DFT results

As measured, F6 Pt1 Zn1 (R-3) has a volume of 12.37 Å³/atom (diffraction).
Task: estimate the GGA-PBEsol result for rhombohedral F6 Pt1 Zn1 in R3̄.
Answer: volume 12 Å³/atom

Q: What does AM05 give for cubic In4 P1 Sb3 in P4̄3m?
A: The volume is 32 Å³/atom.

Experiment gives HfSiO4 (I41/amd) a volume of 10.73 Å³/atom (diffraction).
Task: estimate the PET-MAD-S 1.6+D3(BJ) (machine-learned potential) result for tetragonal hafnium(IV) silicate (HfSiO₄) in I4₁md.
Answer: volume 10 Å³/atom

Q: What does PET-OMat-S+D3(BJ) (machine-learned potential) give for tetragonal Ag1 B1 S2 in I4̄2d?
A: The volume is 16 Å³/atom.

Task: estimate the vdW-DF-C09 result for GaAlSb2 in R3m.
Answer: volume 29 Å³/atom

Q: What does MACE-MPA-0+D3(BJ) (machine-learned potential) give for trigonal Hf1 S1 Se1 in P3m1 (P3m1 order with 38% unlike pairs)?
A: The volume is 23 Å³/atom.

Q: What does PET-OMAD-S (machine-learned potential) give for monoclinic S6 Sn3 Te2 Zr1 in Cm (+1.2% biaxial strain in the (001) plane)?
A: The volume is 26 Å³/atom.

Task: estimate the r²SCAN result for rhombohedral dirhodium trioxide (Rh₂O₃) in R3̄c (+1.6% biaxial strain in the (0001) plane).
Answer: volume 11 Å³/atom

Q: What does LDA give for trigonal As2 Ga2 In1 P1 in P3m1?
A: The volume is 23 Å³/atom.

When Pt1 Sb1 (P63/mmc) is measured, the volume is 20.10 Å³/atom (diffraction).
Q: What does LAK give for cubic Pt1 Sb1 in Fm3̄m?
A: The volume is 22 Å³/atom.

As measured, Co (Fm-3m) has a volume of 11.17 Å³/atom (diffraction).
Q: What does r²SCAN give for cubic cobalt metal (Co) in Fm3̄m?
A: The volume is 11 Å³/atom.

Task: estimate the SevenNet-0 (machine-learned potential) result for TiCo2Al in P4/mmm.
Answer: volume 12 Å³/atom

Task: estimate the SevenNet-0 (machine-learned potential) result for Cu3In2AlO6 in C2/m (+2% biaxial strain in the (001) plane).
Answer: volume 13 Å³/atom

Q: What does PBEsol+SOC give for cubic Bi1 Hg1 Mg1 in F4̄3m?
A: The volume is 28 Å³/atom.

Task: estimate the PET-OMAD-S (machine-learned potential) result for tetragonal Ga1 Ni1 Zn2 in P4/mmm (+1.5% biaxial strain in the (001) plane).
Answer: volume 14 Å³/atom

Task: estimate the PET-OMat-S (machine-learned potential) result for monoclinic C2 Cs1 Lu1 O6 in C2/c (-1% uniaxial strain along [100]).
Answer: volume 16 Å³/atom